First-principles data

formula; symmetry; case; functional; remark; result; experiment
CaLaAuCu; No. 216; -; r2SCAN+D3(BJ); -; "density of states within about 0.2 eV of the Fermi level 0.676 states/eV per atom; mean Fermi velocity 4.850 10⁵ m/s"; -
TlPbGaCl6; No. 143; -; r²SCAN; -; volume 26.8 Å³ per atom; -
Pb5Ge4Si3; No. 156; in the unit cell of Sn5Ge4Si3; vdW-DF-cx; -; density of states within about 0.4 eV of the Fermi level 0.254 states/eV per atom; -
HgPb2Cl4; No. 12; -; r²SCAN; -; "lattice constant a 16.38 Å; lattice constant b 4.339 Å; lattice constant c 7.812 Å; density 4.941 g/cm³; mean distance to the nearest neighbour 2.901 Å; β of the conventional cell 113.6 °"; -
KBiTi2O6; No. 99; -; GGA-PBEsol; doubtful: two programs disagree under PBEsol; static dielectric constant 76.8; static permittivity 500 (tetragonal, along c, 298 K)
Cd2GeSiSb4; I-4; -; HSE; -; volume 30.9 Å³ per atom; -
Sr4N2ClI; No. 166; -; PET-OMat-S (machine-learned potential); -; "lowest optical phonon at the zone centre (negative if imaginary) 39.45 cm⁻¹; mean lattice thermal conductivity at 300 K 2.314 W/(m K); lattice thermal conductivity across the c axis at 300 K 2.962 W/(m K); lattice thermal conductivity along the c axis at 300 K 1.018 W/(m K); mean lattice thermal conductivity at 300 K with a single isotope of each element 2.325 W/(m K)"; -
CmPd2; No. 227; -; GGA-PBEsol; not the ground state; lowest optical phonon at the zone centre (negative if imaginary) 19.07 cm⁻¹; -
MgVI4; No. 10; -; r2SCAN+D3(BJ); -; magnetic moment 0.50 μB per atom; -
Ca2LaNbO6; No. 148; -; MACE-MPA-0+D3(BJ) (machine-learned potential); -; formation energy -3.22 eV per atom; -
Hf3TiCN3; No. 71; -; HSE; -; calculated band gap 0.00 eV; -
BaAg2As2; I4/mmm; -; r2SCAN-L; -; density of states within about 0.2 eV of the Fermi level 0.372 states/eV per atom; -
L12 Ag3Mg; -; -; r2SCAN+D3(BJ); doubtful; mean Fermi velocity 12.85 10⁵ m/s; -
MgPdCuSi; No. 216; -; SCAN; -; "density of states within about 0.2 eV of the Fermi level 0.247 states/eV per atom; mean Fermi velocity 10.22 10⁵ m/s"; -
WC-type molybdenum mononitride; No. 187; -; PET-MAD-S 1.6 (machine-learned potential); -; volume 10.1 Å³ per atom; MoN (P63mc): volume 10.01 Å³/atom (diffraction)
tin diselenide (SnSe2); No. 166; -; HSE; -; calculated smallest direct gap 1.272 eV; SnSe2 (CdI2 type, P-3m1): smallest direct gap 1.97 eV (single crystal, 77 K, allowed direct transitions, optical absorption edge)
V3W5; Im-3m; -; N12; -; formation energy -0.05 eV per atom; -
GaAl6BN8; No. 216; -; PBE0; -; calculated smallest direct gap 5.212 eV; -
Ag4InGaO8; I-4; -; SG4; -; calculated band gap 0.00 eV; -
Mg2CdO3; No. 15; -; r2SCAN+D4; doubtful: it includes the strain energy of another functional's geometry; formation energy -2.41 eV per atom; -
TlAsF4; C2; -; WC; -; calculated band gap 4.29 eV; -
VWSe3Te; No. 156; -; LDA; -; volume 20.4 Å³ per atom; -
BaZrCu; No. 129; in the unit cell of BaZrPt; r²SCAN; -; phonon-limited resistivity at 300 K 119.1 μΩ cm; -
Pb2SeBr2; No. 166; -; LDA; -; electron effective mass 0.24 electron masses; -
RbScO2; P4/nmm; -; PET-OMAD-S (machine-learned potential); without LO-TO splitting; highest zone-center phonon 762 cm⁻¹; -
NbMnRuIr; No. 216; +1% equibiaxial strain in (111), other strain components zero; PBEsol+DMFT; -; "largest lasting moment of a d shell in the paramagnet 3.937 μB; largest instantaneous moment of a d shell 4.041 μB"; -
Ca3Nb2O8; No. 12; -; r²SCAN; -; highest zone-centre vibration of the computed cell 887.0 cm⁻¹; -
Na2MnSnSe4; No. 82; -; r²SCAN; -; elastic Debye temperature 146.1 K; -
SnSiGe2; No. 6; -; r2SCAN+rVV10; doubtful: it includes the strain energy of another functional's geometry; energy of mixing from SnGe3 and SnSi3 in the R3m structure 1.560 meV/atom; -
BaScSb; P4/nmm; -; PET-OMat-S (machine-learned potential); -; highest zone-centre vibration of the computed cell 203.9 cm⁻¹; -
Cs3RbCu2P2; Pm; -; DSH; -; calculated band gap 2.06 eV; -
SnTe2; R-3m; -; LDA; -; volume 30.1 Å³ per atom; -